{"formula": "Al3F14Na5", "sg": "P4/mnc, #128", "experimental value": "a = 7, c = 10.39 Å (chiolite, powder, 298 K, X-ray diffraction)", "xc": "SCAN", "lattice constant a [Å]": 6.917, "lattice constant c [Å]": 10.293}
{"formula": "sulvanite copper niobium sulfide", "experimental value": "a = 5.501 Å (powder XRD)", "xc": "r²SCANh", "lattice constant a [Å]": 5.498}
{"formula": "half-Heusler MnNiSb", "sg": "F-43m, #216", "experimental value": "a = 5.915 Å (MgAgAs type)", "xc": "GGA-PBE", "lattice constant a [Å]": 5.912}
{"formula": "tausonite (STO)", "experimental value": "a = 3.905 Å (cubic perovskite, bulk)", "xc": "HSE06+D3", "lattice constant a [Å]": 3.861}
{"formula": "schreibersite (triiron phosphide)", "experimental value": "a = 9.09, c = 4.446 Å (Fe3P type)", "xc": "OFR2", "lattice constant a [Å]": 9.003, "lattice constant c [Å]": 4.312}
{"formula": "zirconium triselenide", "sg": "P21/m, #11", "experimental value": "a = 5.411, b = 3.749, c = 9.44 Å (on the paper's own axes)", "xc": "HSEsol", "lattice constant a [Å]": 5.380, "lattice constant b [Å]": 3.726, "lattice constant c [Å]": 9.573, "cell angle β [degrees]": 97.58}
{"formula": "Ba3P4S16Tb2", "sg": "Pbcn, #60", "experimental value": "a = 19.113, b = 10.261, c = 12.616 Å (293 K, diffraction, on the paper's own axes)", "xc": "AM05", "lattice constant a [Å]": 19.146, "lattice constant b [Å]": 10.314, "lattice constant c [Å]": 12.634}
{"formula": "zircon-type dysprosium vanadate", "experimental value": "a = 7.09, c = 6.27 Å (ZrSiO4 type)", "xc": "revTPSS", "lattice constant a [Å]": 7.154, "lattice constant c [Å]": 6.276}